Sn₄AgAuPd₂ (P3̄m1) / mBEEF / density of states within about 0.2 eV of the Fermi level 0.355 states/eV per atom
AgIr₂LiO₆ (R3) / BEEF-vdW / density of states within about 0.2 eV of the Fermi level 0.651 states/eV per atom
MoW₅Ta (Fmm2) / GAM / density of states within about 0.2 eV of the Fermi level 0.393 states/eV per atom
ordered CuS₀.₂₅Te₀.₇₅ (P4mm), at the lattice parameters of Fe₄STe₃ / LDA / density of states within about 0.2 eV of the Fermi level 0.553 states/eV per atom
PtIr4Al5 (P4/m) / BLYP / density of states within about 0.2 eV of the Fermi level 0.423 states/eV per atom
Ag₃Ta₅ (C2/m), under biaxial strain of +1.6% in the (010) plane / LDA / density of states within about 0.2 eV of the Fermi level 0.866 states/eV per atom
BaAgPbGa2 (Imm2) / rMS-RPBEl / density of states within about 0.2 eV of the Fermi level 0.424 states/eV per atom
Ag₂Te₂Se (C2/m), under biaxial strain of -4.5% in the (001) plane / r²SCAN / density of states within about 0.2 eV of the Fermi level 0.460 states/eV per atom / mean in-plane stress, positive in tension -2.589 GPa
NiCo (R3̄m), under 9 GPa / r²SCAN / density of states within about 0.2 eV of the Fermi level 0.972 states/eV per atom / mean Fermi velocity 3.874 10⁵ m/s / spin polarisation near the Fermi level -73.45 % / largest spin moment on one atom 1.846 μB [observed: NiCo (alloy, Fm-3m) at ambient pressure: ordered moment = 1.8 μB (for Co, neutron diffuse scattering)]
MoSrS₃ (Pm3̄m) / HSE06 / density of states within about 0.2 eV of the Fermi level 0.430 states/eV per atom
UNi2In (Fm-3m) / LDA / density of states within about 0.2 eV of the Fermi level 1.451 states/eV per atom / mean Fermi velocity 1.924 10⁵ m/s
Au3In4 (C2/m) / r²SCAN / density of states within about 0.2 eV of the Fermi level 0.352 states/eV per atom
InAu₂RhLa₄ (R3̄m), under 3 GPa / PBEsol / density of states within about 0.2 eV of the Fermi level 0.709 states/eV per atom
AlMn₃Cr₂ (P4/mmm), under 5 GPa / r²SCAN / density of states within about 0.2 eV of the Fermi level 0.505 states/eV per atom
Zr2Ta3NbN2 (P4mm), +1.6% biaxial strain in the (001) plane / N12 / density of states within about 0.2 eV of the Fermi level 0.631 states/eV per atom
LuTeSe₂O (P4/nmm) / LDA / density of states within about 0.2 eV of the Fermi level 0.152 states/eV per atom
Al₂Ni₃PdHf₂ (P3m1) / PBEsol / density of states within about 0.2 eV of the Fermi level 0.601 states/eV per atom
Co₂W (C2/m) / rMS-RPBEl / density of states within about 0.2 eV of the Fermi level 1.029 states/eV per atom
WLuBa₂O₆ (P4/mmm), under uniaxial strain of -2% in the [100] direction / PBEsol / density of states within about 0.2 eV of the Fermi level 0.278 states/eV per atom / energy relative to the unstrained cell 5.701 meV/atom / uniaxial stress, positive in tension -6.253 GPa
Ni₂Nb₅ (I4/mmm), under 4 GPa / HSE06 / density of states within about 0.2 eV of the Fermi level 0.774 states/eV per atom
Nb6AlPb (Pm-3) / SCAN / density of states within about 0.2 eV of the Fermi level 1.290 states/eV per atom
ordered MnGa₀.₅Al₀.₅ (P4/mmm) / r²SCAN / density of states within about 0.2 eV of the Fermi level 0.537 states/eV per atom / mean Fermi velocity 4.826 10⁵ m/s / spin polarisation near the Fermi level -45.67 % / largest spin moment on one atom 3.375 μB
UAsTe (I4/mmm) / r²SCAN / density of states within about 0.2 eV of the Fermi level 0.793 states/eV per atom / spin polarisation near the Fermi level 80.03 % / largest spin moment on one atom 2.372 μB [observed: ordered moment = 1.59 μB (for U, 4.2 K, neutron powder diffraction)]
Sn₂Cd₃Se₂Te₃ (C2/m) / TASK / density of states within about 0.2 eV of the Fermi level 0.050 states/eV per atom